Crystal  Symmetry  System  Theory  Remark  Atomic volume [Å3/atom]  experiment
thorium diarsenide (ThAs2)  P4/nmm, no. 129  -  r2SCAN+SOC  -  24.2  volume 23.86 Å³/atom (diffraction)
SbSeTh  P4/nmm, no. 129  -  SevenNet-0 (machine-learned potential)  -  27.0  -
CuGaAsCl  I212121  -1.6% biaxial strain in the (100) plane  PET-OMat-S (machine-learned potential)  -  22.6  -
L10 titanium aluminide  -  -  EAM (force field)  -  17.4  -
S7SeSn2Zr2  P3m1, no. 156  at p = 1 GPa  PET-OMat-S+D3(BJ) (machine-learned potential)  -  22.1  -
CGe2Si  P3m1, no. 156  at p = 1 GPa  GFN1-xTB (tight binding)  -  17.7  -
CoTa2  I4/mcm, no. 140  -  PET-OMat-S (machine-learned potential)  -  15.5  volume 15.49 Å³/atom (diffraction)
TaZrGe2  Cmmm  at 5 GPa  MACE-MPA-0 (machine-learned potential)  -  17.3  -
B2 RuTa  Pm-3m  -  DFT-PBEsol  -  15.5  volume 16.19 Å³/atom (diffraction)
Hf2O8TiZr  Cmmm, no. 65  +1.2% isotropic strain within the (010) plane  DFT-PBEsol  -  12.1  -
MnTe2Zr6  P-62m, no. 189  -  DFT (LDA)  -  20.1  -
rock-salt indium antimonide  Fm-3m, no. 225  +1% isotropic strain within the (001) plane  SevenNet-l3i5 (machine-learned potential)  -  29.4  unstrained InSb (F-43m): volume 33.85 Å³/atom (diffraction)
CaGaGeH  P3m1  +2% biaxial strain in the (0001) plane  PET-OMAD-S (machine-learned potential)  -  17.3  unstrained CaGaGeH (P3m1): volume 17.90 Å³/atom (diffraction)
Ba3O9Ti2Zr  Pmm2, no. 25  +2% [001] uniaxial strain  MACE-MPA-0 (machine-learned potential)  -  14.3  -
CdMgO4Zn2  Cm, no. 8  -2% isotropic strain within the (001) plane  DFT-PBE  -  13.1  -
TiNiSi2  P4/mmm  +3% biaxial strain in the (001) plane  PET-OMat-S (machine-learned potential)  -  13.2  -
GeNiPtSi  Pm, no. 6  -  MACE-MPA-0 (machine-learned potential)  -  14.5  -
CdHgS2  P3m1, no. 156  -  PET-MAD-S 1.6 (machine-learned potential)  -  25.8  -
Al3As4Ga  Cm, no. 8  -  GFN1-xTB (tight binding)  -  22.2  -
Mg3Se2SnTe2  Pmmm, no. 47  -  DFT-PBEsol  -  24.8  -
tin (Sn)  Pm-3m, no. 221  -  DFT-PBE  -  29.5  Sn (I41/amd): volume 27.05 Å³/atom (diffraction)
HfO6SnSr2  P4/m, no. 83  -1% isotropic strain within the (001) plane  MACE-MPA-0+D3(BJ) (machine-learned potential)  -  13.4  -
CrO2Pd  R-3m, no. 166  -  MACE-MPA-0 (machine-learned potential)  not the ground state  12.0  -
Ba8FeRh4  Pm-3m, no. 221  -  DFT-PBE  -  34.9  -
HfN6Nb3Ti2  C2/m, no. 12  +2% [001] uniaxial strain  DFT-PBEsol  -  10.4  -
ClCsINa  P4/mmm, no. 123  -  r2SCAN+D3(BJ)  -  43.5  -
InLi3Se2  Cmme, no. 67  -  DFT-PBEsol  -  29.2  -
HfO6Sr2Ti  Amm2, no. 38  -  PET-OMat-S+D3(BJ) (machine-learned potential)  -  13.1  -
2H-cuprous aluminate  -  -  SevenNet-l3i5 (machine-learned potential)  -  10.2  volume 9.99 Å³/atom (diffraction)
Bi2FeO6Ru  R3, no. 146  -  DFT-PBEsol  doubtful  12.1  -
YCd4PO4  P4/mmm  +1.6% biaxial strain in the (001) plane  DFT (r2SCAN)  -  16.8  -
magnesium orthosilicate (Mg2SiO4)  I4/mmm, no. 139  -  SevenNet-l3i5 (machine-learned potential)  -  9.4  Mg2SiO4 (Pnma): volume 10.37 Å³/atom (diffraction)